How well do first-principles methods describe BaSe2 (C2/c)?

Density
- calculated, DFT-r2SCAN: 4.84 g/cm³
- calculated, DFT-HSE06: 4.857 g/cm³
- calculated, r²SCANh: 4.85 g/cm³
- calculated, DFT (LDA): 5.321 g/cm³
- calculated, DFT-PBEsol: 5.123 g/cm³
- calculated, DFT-PBE: 4.814 g/cm³
- calculated, r²SCAN+rVV10: 4.96 g/cm³
- lab: 4.94 g/cm³ (ThC2 type, X-ray diffraction)

Volume
- calculated, r²SCAN+rVV10: 32.97 Å³/atom
- calculated, WC: 32.23 Å³/atom
- calculated, PET-OMAD-S (machine-learned potential): 31.54 Å³/atom
- calculated, AM05: 32.48 Å³/atom
- calculated, PBE+D3: 33.07 Å³/atom
- calculated, DFT (LDA): 30.92 Å³/atom
- calculated, PET-OMAD-S+D3(BJ) (machine-learned potential): 29.71 Å³/atom
- calculated, DFT-HSE06: 33.65 Å³/atom
- calculated, DFT-r2SCAN: 33.74 Å³/atom
- calculated, DFT-PBE: 33.9 Å³/atom
- calculated, DFT-PBEsol: 31.75 Å³/atom
- calculated, MACE-MPA-0+D3(BJ) (machine-learned potential): 32.66 Å³/atom
- calculated, PET-MAD-S 1.6 (machine-learned potential): 33.67 Å³/atom
- calculated, vdW-DF3-opt2: 32.7 Å³/atom
- lab: 33.10 Å³/atom (diffraction)